Computed values

yavapaiite-type SrGeP₂O₈ [C2/m, No. 12] (biaxially strained by -2.4% in the (001) plane) was studied in DFT-r2SCAN, where its lattice parameter along the a axis equals 7.664 angstrom, its unit-cell parameter b equals 4.966 angstrom, its c equals 7.458 angstrom, its theoretical density equals 4.113 g/cc, its mean nearest-neighbour (NN) spacing equals 1.636 angstrom and its shortest P nearest-neighbour distance equals 1.505 angstrom.
trigonal InGa₃PSb₃ [P3m1, No. 156] was studied in DFT-r2SCAN, where its lattice parameter along the a axis equals 4.281 angstrom, its c equals 14.20 angstrom, its theoretical density equals 5.306 g/cc and its mean nearest-neighbour (NN) spacing equals 2.577 angstrom.
Experimentally, UAl2 (Fd-3m) has a = 7.811 Å (fcc) and a density of 8.28 g/cm³ (MgCu2 type, X-ray diffraction). C15 uranium dialuminide was studied in DFT-PBEsol, where its lattice parameter along the a axis equals 7.614 angstrom, its theoretical density equals 8.789 g/cc and its mean nearest-neighbour (NN) spacing equals 2.847 angstrom.
orthorhombic Zr₃AlO [Cmcm, No. 63] (biaxially strained by +1% in the (001) plane) was studied in DFT-r2SCAN, where its lattice parameter along the a axis equals 3.424 angstrom, its unit-cell parameter b equals 11.54 angstrom, its c equals 8.834 angstrom, its theoretical density equals 6.024 g/cc, its mean nearest-neighbour (NN) spacing equals 2.411 angstrom and its shortest Al nearest-neighbour distance equals 2.836 angstrom.
Within DFT-r2SCAN, Hf5Ga2C3 [R-3m] (-1.6% biaxial strain in the (10-10) plane) is found to have a lattice parameter along the a axis of 3.288 angstrom, a c of 48.84 angstrom, a theoretical density of 11.78 g/cc, a mean nearest-neighbour (NN) spacing of 2.367 angstrom, a shortest Hf nearest-neighbour distance of 2.210 angstrom and a distance from hafnium to the furthest atom in its first coordination sphere of 2.350 angstrom.
monoclinic Y₈ON [C2, No. 5] (biaxially strained by +1.5% in the (010) plane) was studied in DFT-r2SCAN, where its lattice parameter along the a axis equals 11.89 angstrom, its unit-cell parameter b equals 5.269 angstrom, its c equals 10.70 angstrom, its theoretical density equals 4.116 g/cc, its mean nearest-neighbour (NN) spacing equals 2.196 angstrom and its shortest N nearest-neighbour distance equals 2.195 angstrom.
Experiment gives C8H32N4O16P4 (I-4) a = 10.746, c = 10.071 Å (diffraction structure refinement). tetragonal C₈H₃₂N₄O₁₆P₄ [I4̄, No. 82] was studied in r2SCAN+D3(BJ), where its lattice parameter along the a axis equals 10.52 angstrom, its c equals 10.02 angstrom, its theoretical density equals 1.690 g/cc, its mean nearest-neighbour (NN) spacing equals 1.170 angstrom, its shortest N nearest-neighbour distance equals 1.033 angstrom and its distance from nitrogen to the furthest atom in its first coordination sphere equals 1.042 angstrom.
Experiment gives BaBiO3 (monoclinic distorted perovskite, C2/m) a = 6.182, b = 6.136, c = 8.663 Å (ceramic, 300 K, X-ray powder diffraction, on the paper's own axes). Experiment gives BaBiO3 (orthorhombic) at ambient pressure a density of 7.88 g/cm³. Within DFT-HSE06, monoclinic BaBiO3 [C2/m] (at 6 GPa) is found to have a lattice parameter along the a axis of 10.45 angstrom, a unit-cell parameter b of 6.033 angstrom, a c of 6.112 angstrom, a theoretical density of 8.341 g/cc, a mean nearest-neighbour (NN) spacing of 2.212 angstrom and a shortest Bi nearest-neighbour distance of 2.084 angstrom.
tetragonal Na₂AlH₅ [P4/mmm, No. 123] (biaxially strained by +3.6% in the (110) plane) was studied in DFT-HSE06, where its lattice parameter along the a axis equals 5.360 angstrom, its c equals 3.517 angstrom, its theoretical density equals 1.285 g/cc, its mean nearest-neighbour (NN) spacing equals 1.936 angstrom, its shortest H nearest-neighbour distance equals 1.718 angstrom and its distance from hydrogen to the furthest atom in its first coordination sphere equals 1.758 angstrom.
Measurements on unstrained PbHfS3 (orthorhombic, Pnma) find a density of 6.84 g/cm³ (X-ray density). Within DFT-HSE06, PbHfS3 [R3c] (-2.4% biaxial strain in the (0001) plane) is found to have a lattice parameter along the a axis of 6.753 angstrom, a c of 17.69 angstrom, a theoretical density of 6.872 g/cc, a mean nearest-neighbour (NN) spacing of 2.556 angstrom, a shortest Pb nearest-neighbour distance of 2.910 angstrom and a distance from lead to the furthest atom in its first coordination sphere of 2.937 angstrom.
Ba2Pt4GeSb3 [P-4m2] (+2.4% biaxial strain in the (110) plane) was studied in DFT-r2SCAN, where its lattice parameter along the a axis equals 4.705 angstrom, its c equals 10.82 angstrom, its theoretical density equals 10.36 g/cc, its mean nearest-neighbour (NN) spacing equals 2.853 angstrom, its shortest Pt nearest-neighbour distance equals 2.656 angstrom and its distance from platinum to the furthest atom in its first coordination sphere equals 2.814 angstrom.
As measured, unstrained Ti2AlC (Cr2AlC type, P63/mmc) has a = 3.04 Å. As measured, unstrained Ti2AlC (P63/mmc) has a density of 4.11 g/cm³ (theoretical density from lattice parameters). Ti₂AlC MAX phase [P6₃/mmc, No. 194] (uniaxial strain ∥ [0001]: -2%) was studied in DFT-r2SCAN, where its lattice parameter along the a axis equals 3.065 angstrom, its c equals 13.44 angstrom, its theoretical density equals 4.091 g/cc, its mean nearest-neighbour (NN) spacing equals 2.287 angstrom, its shortest Al nearest-neighbour distance equals 2.845 angstrom and its distance from aluminum to the furthest atom in its first coordination sphere equals 3.065 angstrom.
Within DFT-r2SCAN, BaLaCuS2Se [Cmcm] (-1.5% biaxial strain in the (100) plane) is found to have a lattice parameter along the a axis of 4.220 angstrom, a unit-cell parameter b of 13.57 angstrom, a c of 10.95 angstrom, a theoretical density of 5.117 g/cc, a mean nearest-neighbour (NN) spacing of 2.605 angstrom and a shortest La nearest-neighbour distance of 2.891 angstrom.
tetragonal Zn₂HgS₂Te [I4̄m2, No. 119] (under 3 GPa) was studied in DFT-HSE06, where its lattice parameter along the a axis equals 4.062 angstrom, its c equals 17.23 angstrom, its theoretical density equals 6.114 g/cc, its mean nearest-neighbour (NN) spacing equals 2.426 angstrom, its shortest Zn nearest-neighbour distance equals 2.362 angstrom and its distance from zinc to the furthest atom in its first coordination sphere equals 2.578 angstrom.
rhombohedral In₃Ga₄Sb₄As₃ [R3m, No. 160] was studied in DFT-r2SCAN, where its lattice parameter along the a axis equals 4.332 angstrom, its c equals 74.52 angstrom, its theoretical density equals 5.493 g/cc, its mean nearest-neighbour (NN) spacing equals 2.601 angstrom, its shortest In nearest-neighbour distance equals 2.632 angstrom and its distance from indium to the furthest atom in its first coordination sphere equals 2.825 angstrom.
Ni2CuIn2 [P3m1] was studied in DFT-r2SCAN, where its lattice parameter along the a axis equals 4.240 angstrom, its c equals 5.080 angstrom, its theoretical density equals 8.621 g/cc and its mean nearest-neighbour (NN) spacing equals 2.487 angstrom.
Within r2SCAN+rVV10, trigonal GeSiC [P3̄m1, No. 164] (biaxially strained by -2.4% in the (0001) plane) is found to have a lattice parameter along the a axis of 2.973 angstrom, a c of 11.06 angstrom, a theoretical density of 4.421 g/cc, a mean nearest-neighbour (NN) spacing of 1.889 angstrom, a shortest C nearest-neighbour distance of 1.831 angstrom and a distance from carbon to the furthest atom in its first coordination sphere of 2.004 angstrom.
monoclinic Mg₃Al₂SiO₈ [Cm, No. 8] was studied in DFT-r2SCAN, where its lattice parameter along the a axis equals 16.62 angstrom, its unit-cell parameter b equals 3.014 angstrom, its c equals 5.545 angstrom, its theoretical density equals 3.397 g/cc, its mean nearest-neighbour (NN) spacing equals 1.840 angstrom and its angle β between the conventional lattice vectors a and c equals 95.42 degrees.
Within DFT-PBEsol, tetragonal UPd₅Al₂ [I4/mmm, No. 139] is found to have a lattice parameter along the a axis of 4.126 angstrom, a c of 14.68 angstrom, a theoretical density of 10.95 g/cc, a mean nearest-neighbour (NN) spacing of 2.655 angstrom, a shortest Pd nearest-neighbour distance of 2.567 angstrom and a distance from palladium to the furthest atom in its first coordination sphere of 3.160 angstrom.
rhombohedral NiCdF₆ [R3̄, No. 148] (uniaxial strain ∥ [0001]: +2%) was studied in DFT-HSE06, where its lattice parameter along the a axis equals 5.059 angstrom, its c equals 14.10 angstrom, its theoretical density equals 4.545 g/cc, its mean nearest-neighbour (NN) spacing equals 1.833 angstrom, its shortest F nearest-neighbour distance equals 1.773 angstrom and its distance from fluorine to the furthest atom in its first coordination sphere equals 1.773 angstrom.
Within DFT-r2SCAN, monoclinic Y₂Cr₂C₃ [C2/m, No. 12] is found to have a lattice parameter along the a axis of 10.38 angstrom, a unit-cell parameter b of 3.378 angstrom, a c of 5.548 angstrom, a theoretical density of 5.635 g/cc, a mean nearest-neighbour (NN) spacing of 2.071 angstrom and an angle β between the conventional lattice vectors a and c of 105.6 degrees.
RuRhCo6 [Pmm2] was studied in DFT-PBEsol, where its lattice parameter along the a axis equals 2.550 angstrom, its unit-cell parameter b equals 7.989 angstrom, its c equals 4.415 angstrom, its theoretical density equals 10.29 g/cc, its mean nearest-neighbour (NN) spacing equals 2.447 angstrom and its shortest Rh nearest-neighbour distance equals 2.534 angstrom.
tetragonal Mo₅Ni₄ [I4/mmm, No. 139] (uniaxial strain ∥ [110]: +2%) was studied in DFT-r2SCAN, where its lattice parameter along the a axis equals 8.257 angstrom, its c equals 3.530 angstrom, its theoretical density equals 9.864 g/cc, its mean nearest-neighbour (NN) spacing equals 2.566 angstrom, its shortest Ni nearest-neighbour distance equals 2.557 angstrom and its distance from nickel to the furthest atom in its first coordination sphere equals 2.797 angstrom.
Experiment gives unstrained SiO2 (β-tridymite (intermediate), P6322) a = 5.01 Å. Within DFT-HSE06, hexagonal silica [P6₃22, No. 182] (uniaxial strain ∥ [112̄0]: -1.6%) (remark: doubtful: two programs disagree under PBEsol) is found to have a lattice parameter along the a axis of 5.059 angstrom and a c of 8.570 angstrom.
NbRu5Al4 [P4/mmm] (at 3 GPa) was studied in DFT-r2SCAN, where its lattice parameter along the a axis equals 3.032 angstrom, its c equals 14.88 angstrom, its theoretical density equals 8.576 g/cc, its mean nearest-neighbour (NN) spacing equals 2.594 angstrom, its shortest Al nearest-neighbour distance equals 2.554 angstrom and its distance from aluminum to the furthest atom in its first coordination sphere equals 3.113 angstrom.
Within DFT-HSE06, orthorhombic Cu₂CdGeS₂Te₂ [Fmm2, No. 42] is found to have a lattice parameter along the a axis of 8.222 angstrom, a unit-cell parameter b of 8.365 angstrom, a c of 11.29 angstrom, a theoretical density of 5.402 g/cc, a mean nearest-neighbour (NN) spacing of 2.415 angstrom and a shortest Cd nearest-neighbour distance of 2.639 angstrom.
As measured, Ta2B (I4/mcm) has a = 5.778, c = 4.864 Å (CuAl2 type, X-ray diffraction) and a density of 15.24 g/cm³ (X-ray density). Within DFT-r2SCAN, Ta2B [I4/mcm] is found to have a lattice parameter along the a axis of 5.790 angstrom, a c of 4.873 angstrom, a theoretical density of 15.15 g/cc, a mean nearest-neighbour (NN) spacing of 2.464 angstrom, a shortest Ta nearest-neighbour distance of 2.477 angstrom and a distance from tantalum to the furthest atom in its first coordination sphere of 3.110 angstrom.
Experiment gives unstrained CaTiO3 (I4/mcm) a = 5.498, c = 7.783 Å (298 K, diffraction). Experiment gives unstrained CaTiO3 (orthorhombic phase II, Pnma) a density of 4.1 g/cm³ (298 K). tetragonal calcium titanate [I4/mcm, No. 140] (uniaxial strain ∥ [110]: -1.5%) was studied in DFT-HSE06, where its lattice parameter along the a axis equals 5.321 angstrom, its c equals 7.780 angstrom, its theoretical density equals 4.099 g/cc, its mean nearest-neighbour (NN) spacing equals 2.029 angstrom, its shortest Ca nearest-neighbour distance equals 2.422 angstrom and its distance from calcium to the furthest atom in its first coordination sphere equals 2.661 angstrom.
Within DFT-r2SCAN, PbCdTe2 [R3m] is found to have a lattice parameter along the a axis of 4.643 angstrom, a c of 26.34 angstrom, a theoretical density of 5.824 g/cc and a mean nearest-neighbour (NN) spacing of 2.914 angstrom.
tetragonal La₂Hf₂O₅Se₂ [I4/mmm, No. 139] was studied in DFT-r2SCAN, where its lattice parameter along the a axis equals 4.051 angstrom, its c equals 24.73 angstrom, its theoretical density equals 7.142 g/cc, its mean nearest-neighbour (NN) spacing equals 2.307 angstrom, its shortest Hf nearest-neighbour distance equals 1.925 angstrom and its distance from hafnium to the furthest atom in its first coordination sphere equals 2.085 angstrom.
Within DFT-r2SCAN, Ge9Sn [I-4] (+1.6% biaxial strain in the (001) plane) is found to have a lattice parameter along the a axis of 9.257 angstrom, a c of 5.700 angstrom, a theoretical density of 5.252 g/cc, a mean nearest-neighbour (NN) spacing of 2.494 angstrom, a shortest Ge nearest-neighbour distance of 2.476 angstrom and a distance from germanium to the furthest atom in its first coordination sphere of 2.640 angstrom.
Ta3W13 [Amm2] (at 10 GPa) was studied in DFT-r2SCAN, where its lattice parameter along the a axis equals 6.316 angstrom, its unit-cell parameter b equals 8.938 angstrom, its c equals 8.946 angstrom, its theoretical density equals 19.29 g/cc, its mean nearest-neighbour (NN) spacing equals 2.723 angstrom and its shortest Ta nearest-neighbour distance equals 2.732 angstrom.